Calculations on LiLaCu2P2 in P-3m1 with PET-MAD-S 1.6 (machine-learned potential) yield an atomic volume of 16 Å^3/atom.

Calculations on In2Al2N3P in R3m with DFT (r2SCAN) yield an atomic volume of 15 Å^3/atom.

Experimentally, CdSiAs2 (I-42d) has a formation enthalpy of -74.5 kJ/mol. With vdW-DF-C09, we obtain for chalcopyrite CdSiAs2 in I-42d (remark: doubtful: it includes the strain energy of another functional's geometry) an E_f of -0.1 eV per atom.

Calculations on Mg2YSiGe in Cmmm (1 + 1 superlattice) with DFT (PBEsol) yield a near-Fermi-level density of states (DOS, window half-width ≈ 0.4 eV) of 0.415 states/eV per atom.

Calculations on AgAuAl2S4 in P3m1 (superlattice with a 3 + 3 repeat) with hybrid DFT (HSE06) (remark: doubtful) yield a harmonic average of the effective mass of holes over crystal directions of 0.933 m0.

Calculations on Ce2IrPtSi2 in Imm2 (superlattice with a 1 + 1 repeat) with TM yield a near-Fermi-level density of states (DOS, window half-width ≈ 0.4 eV) of 2.163 states/eV per atom.

Calculations on Hf2Zn in I4/mmm with MACE-MPA-0 (machine-learned potential) yield an atomic volume of 20 Å^3/atom.

Calculations on Sc4Co3Ga in P4/mmm with MACE-MPA-0 (machine-learned potential) yield an elastic stiffness constant C44 of 49.82 GPa, a polycrystalline Poisson's ratio ν (Hill average) of 0.297, a polycrystalline P-wave velocity of 5.494 km s⁻¹, a speed of sound (shear waves, polycrystal) of 2.954 km s⁻¹ and a θD from elastic constants of 387.9 K.

With hybrid DFT (HSE06), we obtain for SrCaMo2O8 in P-1 (superlattice with a 2 + 2 repeat) a calculated energy gap of 5.0 eV.

Calculations on Ti2Ru3Sb2 in R3m with GLLB-SC yield a CBM effective mass of 0.79 m0.

With AM05, we obtain for SrCaO2 in R-3m (1 + 1 superlattice) a K0 of 100 GPa.

In experiments on CaTiO3 (perovskite, Pnma), the band gap is 3.49 eV (commercial sample). Calculations on cubic calcium titanate in Pm-3m with DFT (PBEsol) yield a calculated energy gap of 1.9 eV.

With hybrid DFT (HSE06), we obtain for IrCd4 in Ccce a near-Fermi-level density of states (DOS, window half-width ≈ 0.4 eV) of 0.356 states/eV per atom.

Calculations on Mn2FePb3 in Cmmm with MGGAC yield a net spin moment of 1.5 μ_B/atom.

With DFT (r2SCAN), we obtain for Zr2Ta2Pt4SiGe3 in Pm (1 + 1 superlattice) an average distance d_avg from Zr to the 15 nearest atoms of 3.048 Å and an average distance d_avg from Ta to the 15 nearest atoms of 3.048 Å.

With PBE0, we obtain for Cs2PdSb2 in Cmcm a calculated energy gap of 2.0 eV.

With DFT (r2SCAN), we obtain for ordered Si0.5Sn0.25Ge0.25 in P-4m2 (superlattice with a 1 + 1 repeat) a K0 of 73 GPa.

Calculations on KNaNbCl2Br4 in C2/m (superlattice with a 2 + 2 repeat) with DFT (r2SCAN) yield an atomic volume of 30 Å^3/atom.

With r2SCAN+D4, we obtain for NaCuBrI in P3m1 (remark: doubtful: it includes the strain energy of another functional's geometry) an E_f of -1.0 eV per atom.

Experiment gives TaRh3 (Pm-3m) a volume of 14.38 Å³/atom (diffraction). With HISS, we obtain for L12 TaRh3 an atomic volume of 14 Å^3/atom.

With r2SCAN+SOC, we obtain for VSe2 in P-3m1 a near-Fermi-level density of states (DOS, window half-width ≈ 0.4 eV) of 0.588 states/eV per atom, a largest atomic spin magnetic moment of 1.267 Bohr magnetons and a largest magnitude of the atomic orbital moment μL of 0.026 Bohr magnetons.

Calculations on ordered Zr0.5Ti0.5Mn2 in F-43m with PET-OMat-S (machine-learned potential) yield a polycrystalline P-wave velocity of 5.441 km s⁻¹, a speed of sound (shear waves, polycrystal) of 2.324 km s⁻¹ and a θD from elastic constants of 328.3 K.

With PET-OMat-S (machine-learned potential), we obtain for HfTiCo2Pd2In2 in P4mm (1 + 1 superlattice) an isotropic shear modulus μ (Hill approximation) of 43.16 GPa, an E_Hill of 117.5 GPa, an ω_max(Γ) of the simulation cell of 218.4 cm-1, a polycrystalline Poisson's ratio ν (Hill average) of 0.361, a polycrystalline P-wave velocity of 4.406 km s⁻¹ and a speed of sound (shear waves, polycrystal) of 2.055 km s⁻¹.

Calculations on CoIrAl2 in P4/mmm (superlattice with a 3 + 3 repeat) with DFT (PBEsol) yield a volumetric mass density of 10.24 g/cm³, an average nearest-neighbor distance of 2.507 Å, a unit cell dimension a of 2.925 Å, a c of 17.35 Å, an average distance d_avg from Co to the 8 nearest atoms of 2.475 Å and an average distance d_avg from Ir to the 8 nearest atoms of 2.574 Å.

Calculations on CdSiAsP in P-4 (superlattice with a 2 + 2 repeat) with SevenNet-l3i5+D3(BJ) (machine-learned potential) yield an E_f of -0.1 eV per atom.

With DFT (PBEsol), we obtain for 3R-tantalum disulfide a near-Fermi-level density of states (DOS, window half-width ≈ 0.4 eV) of 0.634 states/eV per atom.

With MACE-MPA-0 (machine-learned potential), we obtain for AgCuCdSnSe2S2 in C2 (1 + 1 superlattice) an isotropic shear modulus μ (Hill approximation) of 14.70 GPa, an E_Hill of 39.98 GPa, an ω_max(Γ) of the simulation cell of 277.8 cm-1, a polycrystalline Poisson's ratio ν (Hill average) of 0.360, a polycrystalline P-wave velocity of 3.618 km s⁻¹ and a speed of sound (shear waves, polycrystal) of 1.691 km s⁻¹.

Calculations on MgY3Al2 in P4/mmm with r2SCAN+SOC yield a calculated energy gap of 0.0 eV.

With DFT (r2SCAN), we obtain for HfZrNi4Si4 in Cmmm (superlattice with a 1 + 1 repeat) an atomic volume of 13 Å^3/atom.

Calculations on V2Ru3Ir3 in R-3m (superlattice with a 1 + 1 repeat) with SOGGA yield an E_f of -0.3 eV per atom.

With DFT (PBEsol), we obtain for MnPd4Cu3 in P4/mmm a unit cell dimension a of 4.224 Å, a c of 5.957 Å, a volumetric mass density of 10.48 g/cm³, an average nearest-neighbor distance of 2.580 Å and an average distance d_avg from Pd to the 8 nearest atoms of 2.585 Å.

Calculations on TiPtGeSi in Pm with DFT (PBEsol) yield an average distance d_avg from Pt to the 6 nearest atoms of 2.562 Å.